{"formula": "C7H5P", "sg": "Pc", "case": "at 1 GPa", "xc": "HISS", "calculated Eg^dir [eV]": 4.159}
{"formula": "CuO", "sg": "Cmce", "case": "on the lattice of SnO", "xc": "rev-vdW-DF2", "net magnetization [μB per atom]": 0.50}
{"formula": "ordered MgSe0.8Te0.2", "sg": "R3m", "xc": "PBEsol0", "calculated energy band gap [eV]": 2.95}
{"formula": "Sn3Br4I2", "sg": "P-3m1", "case": "(0001)-plane biaxial strain: +1%", "xc": "DFT (LDA)", "remark": "doubtful", "directionally averaged hole effective mass (harmonic mean) [m_0]": 1.050}
{"formula": "Ba2PtCu", "sg": "R3m", "case": "(0001)-plane biaxial strain: -1.5%", "xc": "HISS", "electronic density of states near the Fermi level (within about 0.2 eV) [states/eV per atom]": 0.757, "average vF [10⁵ m/s]": 3.854, "strain energy per atom [meV/atom]": 4.266, "average of the two in-plane principal stresses (tension taken as positive) [GPa]": -1.185}
{"formula": "Mo3Au2", "sg": "I4/mmm", "xc": "hybrid DFT (HSE06)", "enthalpy of formation [eV/atom]": 0.24}
{"formula": "BiGaTeO6", "sg": "P312", "xc": "PET-OMAD-S+D3(BJ) (machine-learned potential)", "bulk modulus B [GPa]": 142}
{"formula": "PtCuGaMg", "sg": "F-43m", "xc": "DFT-PBEsol", "enthalpy of formation [eV/atom]": -0.47}
{"formula": "Sn5C4O", "sg": "Immm", "xc": "hybrid DFT (HSE06)", "electronic density of states near the Fermi level (within about 0.2 eV) [states/eV per atom]": 0.120}
{"formula": "Pd6NiGa", "sg": "P4/mmm", "xc": "LDA (VWN)", "electronic density of states near the Fermi level (within about 0.2 eV) [states/eV per atom]": 1.511}
{"formula": "SrS", "sg": "Pm-3m", "case": "under 3 GPa pressure", "xc": "hybrid DFT (HSE06)", "atomic volume [Å³ per atom]": 23.1, "lab value": "SrS (Fm-3m) at ambient pressure: volume = 27.14 Å³/atom (diffraction)"}
{"formula": "Mo4TiSe8Te2", "sg": "P3m1", "xc": "PET-MAD-S 1.6 (machine-learned potential)", "remark": "doubtful: it includes the strain energy of another functional's geometry", "enthalpy of formation [eV/atom]": -0.58}
{"formula": "CsMnBr3", "sg": "Pm-3m", "xc": "DFT (r2SCAN)", "electron effective mass m* [m_0]": 0.80}
{"formula": "LaY3Ag2", "sg": "P4/mmm", "case": "+3.6% [110] uniaxial strain, lateral dimensions fixed", "xc": "SevenNet-l3i5 (machine-learned potential)", "strain energy per atom [meV/atom]": 7.555, "longitudinal stress in uniaxial tension (+) or compression (−) [GPa]": 2.318}
{"formula": "Ta10Nb3", "sg": "P-1", "xc": "DFT-PBEsol", "electronic density of states near the Fermi level (within about 0.4 eV) [states/eV per atom]": 1.323}
{"formula": "C8O4Te2", "sg": "Pnnm", "case": "(001)-plane biaxial strain: +3%", "xc": "HSE06+D3", "atomic volume [Å³ per atom]": 17.8}